orthorhombic Sr₄CdInSi₂ [Pmm2, no. 25], 1 + 1 superlattice / revTPSS / density of states within about 0.4 eV of the Fermi level: 0.605 states/eV per atom
tetragonal ScZrN₂ [P4/mmm, no. 123] / PET-OMAD-S (machine-learned potential) / formation energy: -2.08 eV per atom
orthorhombic MoW₃ [Immm, no. 71] / r2SCAN / density: 16.97 g/cm³ / mean distance to the nearest neighbour: 2.740 Å / lattice constant a: 3.165 Å / lattice constant b: 4.474 Å / lattice constant c: 8.949 Å / mean distance from Mo to its 8 nearest neighbours: 2.740 Å
monoclinic CsAuCl₄ [C2/c, no. 15] / AM05 (remark: doubtful: it includes the strain energy of another functional's geometry) / formation energy: -1.00 eV per atom
orthorhombic Zr₃GaN [Cmcm, no. 63] / WC (remark: doubtful: it includes the strain energy of another functional's geometry) / formation energy: -1.26 eV per atom
tetragonal MoW [P4/mmm, no. 123], 3 + 3 superlattice / r2SCAN (remark: doubtful: differences from other cells or methods may come from unequal k-meshes, smearings or other settings) / shear modulus (Hill average): 133.8 GPa / Young's modulus (Hill average): 348.8 GPa
B19 TiAu [Pmma] / WC / density of states within about 0.4 eV of the Fermi level: 1.060 states/eV per atom / spin polarisation near the Fermi level: 7.95 % / largest spin moment on one atom: 0.432 μB; vs experiment: ordered moment = 0.15 μB (for Ti, at 2 K, by neutron diffraction, on a polycrystal)
SnGeO4 [I-4m2], 1 + 1 superlattice / rigid-ion Morse (force field) / volume: 11.7 Å³ per atom
orthorhombic TiRhCu₂Ni₂ [Imm2, no. 44], 1 + 1 superlattice / r2SCAN+rVV10 (remark: doubtful: the average over energy may be far from the value at the Fermi level itself, and can even change the other way) / density of states within about 0.4 eV of the Fermi level: 0.860 states/eV per atom
tetragonal YIrAs [I4₁md, no. 109] / SCAN / density of states within about 0.4 eV of the Fermi level: 0.484 states/eV per atom
monoclinic AgAlGaS₃Br [Cm, no. 8], 1 + 1 superlattice / PBEsol / electron effective mass: 0.22 electron masses
CsRbC2N2 [Pm], 1 + 1 superlattice / DD-PBE0 / calculated band gap: 8.62 eV
orthorhombic Ti₃Nb₃Si₂ [Pmm2, no. 25], 1 + 1 superlattice / MS-PBEl / reflectance at 589 nm: 57.04 % / refractive index at 589 nm: 3.604 / extinction coefficient at 589 nm: 3.515 / refractive index at 193 nm: 1.683 / extinction coefficient at 193 nm: 2.357
rhombohedral HfTiFe₃As₂ [R3m, no. 160], 2 + 2 superlattice / r2SCAN / formation energy: -0.33 eV per atom
monoclinic Rh₂PtTi₂Al₂ [P2₁/m, no. 11], 2 + 2 superlattice / HISS+SOC / electron effective mass: 2.18 electron masses
NbPd4 [I4/m] / r2SCAN / volume: 15.3 Å³ per atom
SrIrRhB2 [P2/c], 2 + 2 superlattice / r2SCAN / calculated band gap: 0.00 eV
orthorhombic Au₄TiCu [Amm2, no. 38], 1 + 1 superlattice / EAM (force field) / shear modulus (Hill average): 32.18 GPa / Young's modulus (Hill average): 89.91 GPa / highest zone-centre vibration of the computed cell: 209.0 cm⁻¹ / Poisson's ratio (Hill average): 0.397 / longitudinal speed of sound in a polycrystal: 3.527 km/s / transverse speed of sound in a polycrystal: 1.459 km/s
tetragonal La₂AgAuIn₆ [P4mm, no. 99], 2 + 2 superlattice / PBEsol / formation energy: -0.46 eV per atom
Ti3Pt [Pm-3n] / r2SCAN / volume: 15.9 Å³ per atom; vs experiment: volume = 15.91 Å³/atom (diffraction)
Ba2SrMgSe2S2 [P2/m], 2 + 2 superlattice / HSE06 / density: 4.346 g/cm³ / mean distance to the nearest neighbour: 2.967 Å / lattice constant a: 7.534 Å / lattice constant b: 4.353 Å / lattice constant c: 14.41 Å / β of the conventional cell: 100.1 °
hexagonal Ba₂PtCuBi₂ [P-6m2, no. 187] / PBEsol / volume: 30.2 Å³ per atom
Mn₂SSe₂, nanosheet, two layers, parallel, Se over Se / rVV10 / density of states within about 0.2 eV of the Fermi level: 0.507 states/eV per atom / spin polarisation near the Fermi level: 27.84 % / largest spin moment on one atom: 3.714 μB / binding energy of the two layers: 0.350 J/m²
monoclinic BaSrCoGe [Pm, no. 6], 1 + 1 superlattice / optB88-vdW / calculated band gap: 0.00 eV
tetragonal MoCoNi₂ [P4/mmm, no. 123] / PET-OMat-S (machine-learned potential) / elastic constant C44: 122.0 GPa / highest zone-centre vibration of the computed cell: 241.2 cm⁻¹ / Poisson's ratio (Hill average): 0.320 / longitudinal speed of sound in a polycrystal: 6.080 km/s / transverse speed of sound in a polycrystal: 3.127 km/s / elastic Debye temperature: 458.5 K
hexagonal MoO₃ [P6₃, no. 173] / PBEsol / volume: 12.1 Å³ per atom; vs experiment: MoO3 (Pnma): volume = 12.68 Å³/atom (293 K, diffraction)
Cu2C2N2SeS [Pm], 1 + 1 superlattice / PBEsol / mean electronic relative permittivity: 5.063 / long-wavelength refractive index (mean over directions): 2.250
orthorhombic MgCdHg₂Se₄ [Pmm2, no. 25] / vdW-DF-C09 (remark: doubtful: it includes the strain energy of another functional's geometry) / formation energy: -0.54 eV per atom
rhombohedral CuAgAl₂O₄ [R-3m, no. 166], 2 + 2 superlattice / r2SCAN / formation energy: -2.28 eV per atom
rhombohedral NaTbSe₂ [R-3m, no. 166] / PBEsol / largest spin moment on one atom: 5.758 μB
Ti2Ge [I4/mcm] / r2SCAN / formation energy: -0.62 eV per atom
orthorhombic TaVNi₆ [Pmm2, no. 25], 1 + 1 superlattice / PET-OMat-S (machine-learned potential) / formation energy: -0.29 eV per atom